ScSH (P-6m2, No. 187) | PET-OMAD-S (machine-learned potential) | mean atomic volume 12.0 Å^3/atom
CrSO6 (P4/mmm, No. 123) | r2SCAN | mean atomic volume 10.7 Å^3/atom
Ag2ZnGa2S5 (Cm), -1.5% biaxial strain in the (001) plane | PBEsol | mean atomic volume 20.3 Å^3/atom
CsBe4As3 (P4/mmm, No. 123) | r2SCAN | mean atomic volume 18.9 Å^3/atom
KCN (R3m, No. 160), external pressure of 10 GPa | MACE-MPA-0+D3(BJ) (machine-learned potential) | mean atomic volume 15.2 Å^3/atom
Pb2HfTiO6 (I4/mmm) | PET-MAD-S 1.6 (machine-learned potential) | mean atomic volume 13.1 Å^3/atom
Mo2Re2S7Te (Pm, No. 6) | r²SCAN+D3(BJ) | mean atomic volume 18.6 Å^3/atom
In2N (P63mc, No. 186) | r2SCAN | mean atomic volume 17.3 Å^3/atom
TiTa2Fe3 (P4/mmm, No. 123) | r2SCAN (remark: doubtful) | mean atomic volume 14.0 Å^3/atom
Tl3WO3F3 (R3, No. 146), external pressure of 8 GPa | SevenNet-0 (machine-learned potential) | mean atomic volume 16.2 Å^3/atom
Sr4Pd8Bi3Sb (Fmm2), +3% biaxial strain in the (010) plane | PBEsol | mean atomic volume 24.3 Å^3/atom
Co4Cu3 (I4/mmm, No. 139), -2% strain applied along the [100] axis | PBEsol | mean atomic volume 10.7 Å^3/atom
LaPdZn (Pnma, No. 62), +1% strain applied along the [001] axis | r2SCAN | mean atomic volume 21.6 Å^3/atom
Nb (Fd-3m, No. 227) | AM05 | mean atomic volume 18.3 Å^3/atom; vs experiment: Nb (Im-3m): volume 17.98 Å³/atom (diffraction)
ZrS2 (R-3m, No. 166) | rev-vdW-DF2 | mean atomic volume 22.7 Å^3/atom
Mg2Hg3Zn2Te7 (R3m, No. 160), under biaxial strain of -1.5% in the (10-10) plane | r2SCAN | mean atomic volume 32.5 Å^3/atom
Ta4MnRu (Pmmn, No. 59) | r2SCAN | mean atomic volume 16.0 Å^3/atom
BaRh2Bi2 (I4/mmm, No. 139) | r2SCAN | mean atomic volume 26.5 Å^3/atom
Ca2WInO6 (Fm-3m), at 2 GPa | r2SCAN | mean atomic volume 13.0 Å^3/atom
Ba2MnSe4 (I4/mmm, No. 139) | r2SCAN (remark: not the ground state) | mean atomic volume 28.5 Å^3/atom
Ga5NPAs3 (Cm, No. 8), external pressure of 8 GPa | PBEsol | mean atomic volume 17.9 Å^3/atom
NaLa2TlSe3S (Pm, No. 6) | r2SCAN | mean atomic volume 30.1 Å^3/atom
Ba3Mg4La (P4/mmm, No. 123) | PBEsol | mean atomic volume 36.5 Å^3/atom
K3Rb3H4F2 (C2) | HISS | mean atomic volume 23.1 Å^3/atom
Ti6IrBi (Pm-3, No. 200), external pressure of 6 GPa | rMS-RPBEl | mean atomic volume 16.4 Å^3/atom
Mg2Pb3S3Se2 (Imm2), +1% biaxial strain in the (001) plane | r2SCAN | mean atomic volume 24.7 Å^3/atom
V6MnCo (Amm2, No. 38) | r²SCAN+rVV10 | mean atomic volume 12.1 Å^3/atom
CaSb (P63/mmc, No. 194) | PBEsol (remark: doubtful: the k-mesh, or the interpolation on it, may be too coarse) | mean atomic volume 31.6 Å^3/atom
Ba2Pt2Pd2Sb3 (I-4m2) | HSE06 | mean atomic volume 25.5 Å^3/atom
Cs4CrGeBr12 (R-3m, No. 166), -3% strain applied along the [0001] axis | PBEsol | mean atomic volume 32.4 Å^3/atom
FeIr7 (Fm-3m, No. 225) | r2SCAN (remark: not the ground state; doubtful) | mean atomic volume 14.1 Å^3/atom
SiTe2 (Pa-3, No. 205), -0.8% strain applied along the [111] axis | HISS | mean atomic volume 25.0 Å^3/atom